Computed values

Q: What does SevenNet-l3i5 (machine-learned potential) give for rhombohedral HgGeO3 (R32) (remark: without LO-TO splitting)?
A: The top zone-centre optical mode is 651 cm^-1.

Q: What does LDA give for InGaN2 (P-4m2)?
A: The calculated lowest direct bandgap is 0.445 eV.
As measured, In0.5Ga0.5N (alloy, wurtzite, P63mc) has a band gap of 1.75 eV (film, 295 K, optical absorption).

Q: What does LDA give for a 2D slab of vanadium(IV) sulfide (VS2) (uniaxial strain of +1.5% in the sheet plane, transverse to the shortest primitive vector)?
A: The density of electronic states g(E) within roughly 0.2 eV on either side of the Fermi level is 0.772 states/eV per atom, the ΔE vs. the undeformed cell is 1.889 meV/atom and the in-plane uniaxial stress (+ tensile, − compressive) is 1.497 N/m.

Task: estimate the PET-MAD-S 1.6 (machine-learned potential) result for monoclinic NbMo3As4 (Pm) (remark: without LO-TO splitting).
Answer: top zone-centre optical mode 277 cm^-1